Simulation summary

[PBEsol] Y3ZnNiCuAl3 (P-6): lowest optical phonon at the zone centre (negative if imaginary) = 115.1 cm⁻¹, resistivity from phonons at 300 K (in the basal plane) = 56.48 μΩ cm, resistivity from phonons at 300 K (along c) = 35.01 μΩ cm, electron-phonon coupling constant λ = 0.430, electrons' mean free path at 300 K = 3.965 nm
[MACE-MPA-0 (machine-learned potential)] ZnRuGa (Cmcm): lowest optical phonon at the zone centre (negative if imaginary) = 39.64 cm⁻¹
[HSE12s] NbPtSi2 (P4/nmm): lowest optical phonon at the zone centre (negative if imaginary) = 74.73 cm⁻¹
[PET-OMat-S (machine-learned potential)] Ga2Al5P4Sb3 (R3m): lowest optical phonon at the zone centre (negative if imaginary) = 32.63 cm⁻¹, mean lattice thermal conductivity at 300 K = 12.88 W/(m K), lattice thermal conductivity across the c axis at 300 K = 15.67 W/(m K), lattice thermal conductivity along the c axis at 300 K = 7.310 W/(m K), mean lattice thermal conductivity at 300 K with a single isotope of each element = 13.01 W/(m K)
[MACE-MPA-0 (machine-learned potential)] MgY2Cu (P4/mmm): lowest optical phonon at the zone centre (negative if imaginary) = 87.44 cm⁻¹
[PBEsol] Zn2Cd3Se2Te3 (Imm2), at a pressure of 2 GPa: lowest optical phonon at the zone centre (negative if imaginary) = 25.30 cm⁻¹
[PET-OMat-S (machine-learned potential)] KAlF2Cl2 (P4/mmm): lowest optical phonon at the zone centre (negative if imaginary) = 101.4 cm⁻¹
[MACE-MPA-0+D3(BJ) (machine-learned potential)] stannite Cu2CdGeTe4, at a pressure of 0.5 GPa: lowest optical phonon at the zone centre (negative if imaginary) = 37.48 cm⁻¹
[r2SCAN] LiIn3 (I4/mmm): lowest optical phonon at the zone centre (negative if imaginary) = 68.45 cm⁻¹
[r²SCAN+D3(BJ)-ATM] YLuV2O8 (I-4m2): lowest optical phonon at the zone centre (negative if imaginary) = 88.81 cm⁻¹, mean electronic relative permittivity = 4.060, long-wavelength refractive index (mean over directions) = 2.015, birefringence (extraordinary less ordinary index) = 0.183
[rVV10] CrFe2I6 (C2/m): lowest optical phonon at the zone centre (negative if imaginary) = -36.03 cm⁻¹
[PET-OMat-S (machine-learned potential)] Nb4Rh4Sn3Sb (P-43m), -1% biaxial strain in the (111) plane: lowest optical phonon at the zone centre (negative if imaginary) = 93.51 cm⁻¹
[HSE06] LaOsSi3 (I4mm), -1% biaxial strain in the (001) plane: lowest optical phonon at the zone centre (negative if imaginary) = 128.8 cm⁻¹
[PBE0] bismuth oxyselenide (I4/mmm), shear strain of +3% between the [001] and [110] directions: lowest optical phonon at the zone centre (negative if imaginary) = 25.46 cm⁻¹
[BEEF-vdW] RhIn2 (Fm-3m): lowest optical phonon at the zone centre (negative if imaginary) = 132.4 cm⁻¹
[PBEsol] Zr3PdPt2Zn3In3 (Imm2), at 20 GPa: lowest optical phonon at the zone centre (negative if imaginary) = 39.10 cm⁻¹
[r2SCAN] VNbWC3 (I4mm), ε_[100] = +0.5%, uniaxial: lowest optical phonon at the zone centre (negative if imaginary) = 132.5 cm⁻¹
[r2SCAN] Sr3AlO (Pm-3m): lowest optical phonon at the zone centre (negative if imaginary) = 83.66 cm⁻¹
[r2SCAN] KScSe2 (R-3m): lowest optical phonon at the zone centre (negative if imaginary) = 108.9 cm⁻¹, mean lattice thermal conductivity at 300 K = 5.273 W/(m K), lattice thermal conductivity across the c axis at 300 K = 6.116 W/(m K), lattice thermal conductivity along the c axis at 300 K = 3.587 W/(m K), mean lattice thermal conductivity at 300 K with a single isotope of each element = 5.431 W/(m K)
[PET-OMAD-S (machine-learned potential)] Ba2Ca2As2O (I4/mmm): lowest optical phonon at the zone centre (negative if imaginary) = 64.46 cm⁻¹, mean lattice thermal conductivity at 300 K = 2.846 W/(m K), lattice thermal conductivity across the c axis at 300 K = 3.481 W/(m K), lattice thermal conductivity along the c axis at 300 K = 1.577 W/(m K), mean lattice thermal conductivity at 300 K with a single isotope of each element = 2.865 W/(m K)
[r2SCAN] TiMo2Ni9 (Fmmm): lowest optical phonon at the zone centre (negative if imaginary) = 96.40 cm⁻¹
[HSE06] Si2SnGe (Cc): lowest optical phonon at the zone centre (negative if imaginary) = 79.75 cm⁻¹
[r2SCAN] Ta2Mo3 (I4/mmm): lowest optical phonon at the zone centre (negative if imaginary) = 89.61 cm⁻¹, resistivity from phonons at 300 K (in the basal plane) = 5.250 μΩ cm, resistivity from phonons at 300 K (along c) = 6.700 μΩ cm, electron-phonon coupling constant λ = 0.296, electrons' mean free path at 300 K = 15.94 nm [experiment: Mo0.6Ta0.4 (alloy, Im-3m): resistivity 21.2 μΩ cm (273 K, dc four-probe)]
[HSE12s] RuCu2Al (F-43m): lowest optical phonon at the zone centre (negative if imaginary) = 175.5 cm⁻¹
[PBEsol] ScRhPdCd (F-43m), constrained to the ScRhNiCd lattice: lowest optical phonon at the zone centre (negative if imaginary) = 159.1 cm⁻¹
[HSE06] Cu2GaIn3 (P-4m2): lowest optical phonon at the zone centre (negative if imaginary) = 63.64 cm⁻¹
[PBEsol] NbWHfC3 (P3m1): lowest optical phonon at the zone centre (negative if imaginary) = 79.99 cm⁻¹
[HSE06] SrYScTe4 (P2/m), +2.4% biaxial strain in the (001) plane, other dimensions held: lowest optical phonon at the zone centre (negative if imaginary) = 48.25 cm⁻¹
[r2SCAN] NaAgCdSiS2Se2 (P1): lowest optical phonon at the zone centre (negative if imaginary) = 38.45 cm⁻¹, mean electronic relative permittivity = 5.315, long-wavelength refractive index (mean over directions) = 2.305
[r2SCAN] MgAgAs-type TiPtGe, ε_[110] = +1.5%, uniaxial: lowest optical phonon at the zone centre (negative if imaginary) = 190.9 cm⁻¹, mean electronic relative permittivity = 17.59, long-wavelength refractive index (mean over directions) = 4.193
[PBEsol] ZrGe2O6 (P-31m): lowest optical phonon at the zone centre (negative if imaginary) = 172.3 cm⁻¹, mean electronic relative permittivity = 4.712, mean lattice thermal conductivity at 300 K = 16.59 W/(m K), lattice thermal conductivity across the c axis at 300 K = 17.18 W/(m K), lattice thermal conductivity along the c axis at 300 K = 15.42 W/(m K), mean lattice thermal conductivity at 300 K with a single isotope of each element = 16.98 W/(m K)
[SevenNet-l3i5 (machine-learned potential)] BaCo2Si2 (I4/mmm): lowest optical phonon at the zone centre (negative if imaginary) = 93.46 cm⁻¹